{"compound": "YVO4", "space_group": "I41/amd", "system": "Ga substituting for V, 1 in 8", "method": "DFT (r2SCAN)", "length of lattice vector a [Å]": 7.137, "cell parameter along the c axis [Å]": 6.323, "mean dopant–neighbour distance over the 4 closest atoms [Å]": 1.826, "ΔV_atom/V_atom [%]": 0.841}
{"compound": "orthorhombic BaSi2", "system": "Mn dopant on a Si site (Mn_Si) (site 2 of 3), substitution level 1/16", "method": "DFT (r2SCAN)", "length of lattice vector a [Å]": 8.885, "length of lattice vector b [Å]": 6.854, "cell parameter along the c axis [Å]": 11.61, "mean dopant–neighbour distance over the 3 closest atoms [Å]": 2.562, "ΔV_atom/V_atom [%]": -0.238}
{"compound": "TiV2", "space_group": "Fd-3m", "method": "DFT (r2SCAN)", "length of lattice vector a [Å]": 7.093}
{"compound": "AuCu I", "method": "DFT (r2SCAN)", "remark": "doubtful: the k-mesh, or the interpolation on it, may be too coarse", "length of lattice vector a [Å]": 2.854, "cell parameter along the c axis [Å]": 3.567, "experimental value": "a = 2.8, c = 3.67 Å (X-ray diffraction)"}
{"compound": "ordered GaSe0.625S0.375", "space_group": "P3m1", "system": "Si dopant on a Ga site (Si_Ga) (site 3 of 8), Si doping level: 4.17%", "method": "r2SCAN+D3(BJ)", "length of lattice vector a [Å]": 3.680, "cell parameter along the c axis [Å]": 31.57, "mean dopant–neighbour distance over the 4 closest atoms [Å]": 2.368, "ΔV_atom/V_atom [%]": -0.881}
{"compound": "B2 PdAl", "space_group": "Pm-3m", "system": "W substituting for Pd, 1 in 16", "method": "DFT (r2SCAN)", "length of lattice vector a [Å]": 3.056, "mean dopant–neighbour distance over the 8 closest atoms [Å]": 2.643, "ΔV_atom/V_atom [%]": 0.423}
{"compound": "K2LaRuO6", "space_group": "Fm-3m", "method": "DFT (r2SCAN)", "length of lattice vector a [Å]": 8.489}
{"compound": "Cr3Si-type V3Pt", "system": "Ru dopant on a vanadium site (Ru_V), substitution level 1/24", "method": "DFT (r2SCAN)", "length of lattice vector a [Å]": 4.785, "mean dopant–neighbour distance over the 14 closest atoms [Å]": 2.786, "ΔV_atom/V_atom [%]": 0.063}
{"compound": "HfWRuC", "space_group": "P-6m2", "system": "Re dopant on a W site (Re_W), substitution level 1/8", "method": "DFT (r2SCAN)", "length of lattice vector a [Å]": 3.052, "cell parameter along the c axis [Å]": 13.64, "mean dopant–neighbour distance over the 3 closest atoms [Å]": 2.093, "ΔV_atom/V_atom [%]": -0.248}
{"compound": "SrIn2O4", "space_group": "Fd-3m", "system": "H dopant on an O site (H_O), substitution level 1/16", "method": "DFT (r2SCAN)", "length of lattice vector a [Å]": 9.518, "mean dopant–neighbour distance over the 4 closest atoms [Å]": 2.324, "ΔV_atom/V_atom [%]": 1.502}
{"compound": "AgTaF6", "space_group": "P42/mcm", "system": "Sn dopant on a Ta site (Sn_Ta), substitution level 1/4", "method": "DFT (r2SCAN)", "length of lattice vector a [Å]": 4.971, "cell parameter along the c axis [Å]": 9.206, "mean dopant–neighbour distance over the 6 closest atoms [Å]": 1.991, "ΔV_atom/V_atom [%]": -2.915}
{"compound": "Nb3CAs", "space_group": "Cmcm", "method": "DFT (r2SCAN)", "length of lattice vector a [Å]": 3.366, "length of lattice vector b [Å]": 10.76, "cell parameter along the c axis [Å]": 8.194, "density [g/cm^3]": 8.183, "average nearest-neighbor distance ⟨dNN⟩ [Å]": 2.272, "average distance between Nb and its 2 nearest neighbours [Å]": 2.200}
{"compound": "Ru2Co2NiSi10", "space_group": "C2/m", "method": "DFT (r2SCAN)", "length of lattice vector a [Å]": 12.20, "length of lattice vector b [Å]": 5.281, "cell parameter along the c axis [Å]": 8.406, "density [g/cm^3]": 5.450, "average nearest-neighbor distance ⟨dNN⟩ [Å]": 2.287, "angle β between the conventional lattice vectors a and c [degrees]": 132.1}
{"compound": "HgSe", "space_group": "Pmn21", "method": "hybrid DFT (HSE06)", "length of lattice vector a [Å]": 11.88, "length of lattice vector b [Å]": 4.210, "cell parameter along the c axis [Å]": 6.665, "density [g/cm^3]": 8.355, "average nearest-neighbor distance ⟨dNN⟩ [Å]": 2.580, "shortest interatomic distance [Å]": 2.567, "experimental value": "HgSe (tiemannite, F-43m): density 8.3 g/cm³"}
{"compound": "Ni2VS4", "space_group": "Imma", "system": "Pt dopant on a Ni site (Pt_Ni) (4-fold site), substitution level 1/8", "method": "DFT (PBEsol)", "length of lattice vector a [Å]": 6.463, "length of lattice vector b [Å]": 6.915, "cell parameter along the c axis [Å]": 9.510, "mean dopant–neighbour distance over the 4 closest atoms [Å]": 2.278, "ΔV_atom/V_atom [%]": 1.516}
{"compound": "Ga6P3AsSb2", "space_group": "P3m1", "system": "Se dopant on a Sb site (Se_Sb) (site 2 of 2), substitution level 1/6", "method": "DFT (r2SCAN)", "length of lattice vector a [Å]": 4.041, "cell parameter along the c axis [Å]": 19.80, "mean dopant–neighbour distance over the 4 closest atoms [Å]": 2.552, "ΔV_atom/V_atom [%]": -0.474}
{"compound": "zinc-blende AlN", "system": "Ni dopant on an Al site (Ni_Al), substitution level 1/27", "method": "DFT (r2SCAN)", "length of lattice vector a [Å]": 4.373, "mean dopant–neighbour distance over the 4 closest atoms [Å]": 1.941, "ΔV_atom/V_atom [%]": 0.209}
{"compound": "CaCu2Ga3", "space_group": "P6/mmm", "system": "Pt substituting for Cu, 1 in 12", "method": "DFT (r2SCAN)", "length of lattice vector a [Å]": 5.327, "cell parameter along the c axis [Å]": 4.066, "mean dopant–neighbour distance over the 6 closest atoms [Å]": 2.584, "ΔV_atom/V_atom [%]": 0.778}
{"compound": "FeBi2HfO6", "space_group": "P21/c", "method": "DFT (r2SCAN)", "length of lattice vector a [Å]": 5.557, "length of lattice vector b [Å]": 6.039, "cell parameter along the c axis [Å]": 9.483}
{"compound": "Sr4Mg3", "space_group": "Cmmm", "system": "Ag dopant on a Mg site (Ag_Mg), substitution level 1/12", "method": "DFT (r2SCAN)", "length of lattice vector a [Å]": 6.642, "length of lattice vector b [Å]": 11.63, "cell parameter along the c axis [Å]": 7.136, "mean dopant–neighbour distance over the 12 closest atoms [Å]": 3.667, "ΔV_atom/V_atom [%]": -1.538}
{"compound": "ScFe4Ga", "space_group": "F-43m", "method": "DFT (r2SCAN)", "length of lattice vector a [Å]": 6.916}
{"compound": "Nb2Mo2S3Se5", "space_group": "P3m1", "system": "Ta dopant on a Nb site (Ta_Nb) (site 2 of 2), substitution level 1/6", "method": "rVV10", "length of lattice vector a [Å]": 3.380, "cell parameter along the c axis [Å]": 25.53, "mean dopant–neighbour distance over the 6 closest atoms [Å]": 2.552, "ΔV_atom/V_atom [%]": 0.044}
{"compound": "Pb2SnSeTe2", "space_group": "P1", "method": "DFT (PBEsol)", "length of lattice vector a [Å]": 4.441, "length of lattice vector b [Å]": 7.678, "cell parameter along the c axis [Å]": 11.75}
{"compound": "Sc3SnO", "space_group": "Pm-3m", "system": "H dopant on an O site (H_O), substitution level 1/8", "method": "DFT (r2SCAN)", "length of lattice vector a [Å]": 4.438, "mean dopant–neighbour distance over the 6 closest atoms [Å]": 2.205, "ΔV_atom/V_atom [%]": 0.267}
{"compound": "MnAu5In", "space_group": "P4/mmm", "method": "DFT (r2SCAN)", "length of lattice vector a [Å]": 4.007, "cell parameter along the c axis [Å]": 8.318}
{"compound": "MnGaGe", "space_group": "P4/nmm", "system": "Co dopant on a Mn site (Co_Mn), substitution level 1/8", "method": "DFT (r2SCAN)", "length of lattice vector a [Å]": 4.039, "cell parameter along the c axis [Å]": 5.831, "mean dopant–neighbour distance over the 12 closest atoms [Å]": 2.671, "ΔV_atom/V_atom [%]": -0.948}
{"compound": "MgBeSe2", "space_group": "I-42d", "method": "hybrid DFT (HSE06)", "length of lattice vector a [Å]": 5.633, "cell parameter along the c axis [Å]": 10.68, "density [g/cm^3]": 3.749, "average nearest-neighbor distance ⟨dNN⟩ [Å]": 2.329, "shortest interatomic distance [Å]": 2.251}
{"compound": "Mn5NiS8", "space_group": "I-4m2", "system": "Cu dopant on a Mn site (Cu_Mn) (4-fold site), substitution level 1/10", "method": "DFT (PBEsol)", "length of lattice vector a [Å]": 6.709, "cell parameter along the c axis [Å]": 9.474, "mean dopant–neighbour distance over the 4 closest atoms [Å]": 2.192, "ΔV_atom/V_atom [%]": 0.019}
{"compound": "B3 ZnO", "system": "Pb dopant on a Zn site (Pb_Zn), Pb doping level: 12.5%", "method": "hybrid DFT (HSE06)", "length of lattice vector a [Å]": 4.692, "mean dopant–neighbour distance over the 4 closest atoms [Å]": 2.250, "ΔV_atom/V_atom [%]": 8.242}
{"compound": "Hf6BGe2", "space_group": "P31m", "system": "W dopant on a Hf site (W_Hf) (14-fold site), substitution level 1/18", "method": "DFT (r2SCAN)", "length of lattice vector a [Å]": 7.227, "cell parameter along the c axis [Å]": 3.565, "mean dopant–neighbour distance over the 2 closest atoms [Å]": 2.372, "ΔV_atom/V_atom [%]": -1.664}
{"compound": "AlB2-type TiB2", "space_group": "P6/mmm", "system": "Ge substituting for Ti, 1 in 8", "method": "DFT (r2SCAN)", "length of lattice vector a [Å]": 3.013, "cell parameter along the c axis [Å]": 3.313, "mean dopant–neighbour distance over the 12 closest atoms [Å]": 2.444, "ΔV_atom/V_atom [%]": 2.034}
{"compound": "Rh2Pt7", "space_group": "P-31m", "method": "DFT (r2SCAN)", "length of lattice vector a [Å]": 4.788, "cell parameter along the c axis [Å]": 6.776}